DFT results

When BiFeO3 (R3c) is measured, the ordered moment is 4.11 μB (rhombohedrally distorted perovskite, single crystal, for Fe). We ran RPBE on rhombohedral BiFeO3 in R3c and found that its maximum local spin moment is 3.744 Bohr magnetons.

When neutral V_Rh (site 2 of 2) in IrRh₃O₈ in #12 (24-atom supercell, referenced to the pure elements) is calculated with PBE, the defect formation enthalpy ΔHf is 4.51 eV.

We ran r2SCAN on Zr substituting for Hf in C15 HfW2 in Fd-3m (1 in 8) and found that its substitution energy is 0.08 eV.

When the (1 0 0) surface of TaBiTe₄ in #31 (3.9 Å thick film) is calculated with PW91, the IP is 5.25 eV.

We ran PBEsol on the (112̄0) surface of Cu₃Ni in #166 (6.2 Å thick film) and found that its mean nearest-neighbour distance is 2.416 Å, its film thickness measured between the outermost atomic centers is 4.923 Å and its shortest interatomic distance is 2.317 Å.

When the (1 0 0) surface of AlGa₄Sb₅ in #44 (8.7 Å thick film) is calculated with r2SCAN, the CBM depth below vacuum is 3.93 eV.

When chromium(III) tantalate in #31 is calculated with PBEsol, the unit-cell parameter a is 3.032 Å, the b-axis lattice constant is 9.925 Å, the cell length c is 4.704 Å, the mass per unit volume is 6.968 g/cm³, the mean nearest-neighbour distance is 1.907 Å and the shortest interatomic distance is 1.857 Å.

We ran LDA on a sheet of In₂SeS in #160 (1 monolayer) (remark: doubtful) and found that its IP is 6.33 eV.

We ran vdW-DF-C09 on a (111) film of Au₃Li (about 9 Å thick, with mercury in place of the outermost gold) (remark: doubtful) and found that its work function Φ is 3.47 eV.

When a sheet of Sn₄S₄Te₃Se is calculated with SevenNet-l3i5 (machine-learned potential), the E_f is -0.26 eV/atom.

When neutral Heᵢ in Rh₃Si₂ in #164 (-1% biaxial strain in the (0001) plane, 30-atom supercell) is calculated with r2SCAN, the DOS within ~0.4 eV of EF is 0.208 states/eV per atom.

In experiments on Ba0.5Sr0.5TiO3 (alloy, Pm-3m), the optical gap is 3.96 eV (film). We ran HSE06 on BaSrTi2O6 in P4/mmm and found that its calculated band gap is 3.17 eV.

We ran SCAN on the (0 0 1) surface of B-tantalum(V) oxide in #15 (13.4 Å thick film) (remark: doubtful: it includes the strain energy of another functional's geometry) and found that its γ_surf is 1.75 J m⁻².

We ran PBEsol on neutral V_Hf in hafnium titanate in #113 (24-atom simulation cell) and found that its total spin moment ms of the cell is 3.969 Bohr magnetons and its maximum local spin moment is 0.726 Bohr magnetons.

When the (112̄0) surface of GaCu₂Sr in #166 (4.2 Å thick film) is calculated with r2SCAN, the DOS within ~0.2 eV of EF is 0.827 states/eV per atom.

When the (112̄0) surface of NbTaC₂ in #187 (9.2 Å thick film) is calculated with LDA, the γ_surf is 2.65 J m⁻².